{"formula": "InSbSeTe2", "case": "two-dimensional (2D) nanosheet", "xc": "PBE+D3(BJ)", "remark": "doubtful", "electron affinity [eV]": 4.40}
{"formula": "Bi2RuFeO6", "sg": "R3", "case": "biaxially strained by +1.2% in the (0001) plane", "xc": "PBE", "remark": "not the ground state; doubtful", "spin polarisation near the Fermi level [%]": 32.82}
{"formula": "MnFe2Pt3Ni6", "sg": "Pmm2", "xc": "r2SCAN", "net magnetic moment [μB/atom]": 1.31}
{"formula": "brunogeierite (GeFe2O4)", "xc": "CHGNet 0.3.0 (machine-learned potential)", "volume [Å³/atom]": 11.1, "experiment": "volume = 10.63 Å³/atom (diffraction)"}
{"formula": "Ga2In3BN6", "sg": "Amm2", "xc": "PBEsol", "density [g/cm³]": 7.340, "mean distance to the nearest neighbour [Å]": 1.950, "lattice constant a [Å]": 4.428, "lattice constant b [Å]": 4.471, "lattice constant c [Å]": 13.23, "mean distance from the B site to its 6 nearest neighbours [Å]": 2.016}
{"formula": "VFe2Al", "sg": "Fm-3m", "case": "under uniaxial strain of -3% in the [001] direction", "xc": "r2SCAN", "remark": "doubtful: the gap is so narrow that the bands may be crossed or inverted", "calculated smallest direct gap [eV]": 0.354}
{"formula": "CdHgS2", "sg": "P3m1", "case": "+1.5% equibiaxial strain in (0001), other strain components zero", "xc": "PBEsol", "energy relative to the unstrained cell [meV/atom]": 4.268, "mean in-plane stress, positive in tension [GPa]": 1.945}
{"formula": "MoNbN2", "sg": "P4/mmm", "case": "on the lattice of ZrNbN2", "xc": "LDA (VWN)", "density of states within about 0.2 eV of the Fermi level [states/eV per atom]": 0.689, "mean Fermi velocity [10⁵ m/s]": 5.157, "largest spin moment on one atom [μB]": 0.000}
{"formula": "BaO6BrCl", "sg": "Cc", "case": "biaxially strained by +2.4% in the (010) plane", "xc": "HSE06@PBE", "calculated smallest direct gap [eV]": 5.790}
{"formula": "Ta2W3Ge2Si8", "sg": "Fmm2", "case": "biaxially strained by +1% in the (001) plane", "xc": "PBEsol", "density of states within about 0.4 eV of the Fermi level [states/eV per atom]": 0.256, "energy relative to the unstrained cell [meV/atom]": 3.935, "mean in-plane stress, positive in tension [GPa]": 4.413}
{"formula": "MnTiO4", "sg": "Cmmm", "case": "biaxially strained by +1.6% in the (100) plane", "xc": "LDA", "volume [Å³/atom]": 9.7}
{"formula": "LaYNb2O8", "sg": "C2", "case": "under uniaxial strain of -1.5% in the [010] direction", "xc": "r2SCAN+rVV10", "calculated band gap [eV]": 4.12}
{"formula": "HfZrO4", "sg": "P-4m2", "case": "biaxially strained by +3% in the (001) plane", "xc": "GW (G0W0 from PBE)", "calculated band gap [eV]": 5.16}
{"formula": "Pb2SiC", "sg": "Pmm2", "xc": "r2SCAN", "density of states within about 0.2 eV of the Fermi level [states/eV per atom]": 0.303, "mean Fermi velocity [10⁵ m/s]": 8.643}
{"formula": "ScInGaN3", "sg": "P3m1", "case": "under uniaxial strain of +0.75% in the [1-100] direction", "xc": "PBE", "remark": "doubtful", "static dielectric constant": 13.6}
{"formula": "anatase (TiO2)", "case": "[110], [001] shear strain component = +3%", "xc": "GW (G0W0 from PBE)", "calculated smallest direct gap [eV]": 3.946, "experiment": "unstrained TiO2 (anatase, I41/amd): smallest direct gap = 3.98 eV (experiment quoted from earlier work)"}